With HSE, we obtain for monoclinic intermetallic AuCu2In4 (C2/m) (remark: doubtful: it includes the strain energy of another functional's geometry) an enthalpy of formation of -0.10 eV/atom.
With HSE, we obtain for titanium substituting for germanium (Ti_Ge) in kesterite copper zinc germanium sulfide (1 in 4) a calculated largest gap near EF of 2.011 eV and a calculated E_gap (HOMO-LUMO) of 2.011 eV. In experiments on undoped Cu2ZnGeS4 (I-4), the band gap is 2.25 eV (single crystal, spectroscopic ellipsometry at room temperature).
With r²SCAN, we obtain for Cu2GeS2Se (Imm2) a DOS within ~0.4 eV of EF of 0.083 states/eV per atom.
With rVV10, we obtain for Sn substituting for In in Cu2InBi2Se2O4 (I4/mmm) (1 in 4) a DOS within ~0.4 eV of EF of 0.243 states/eV per atom.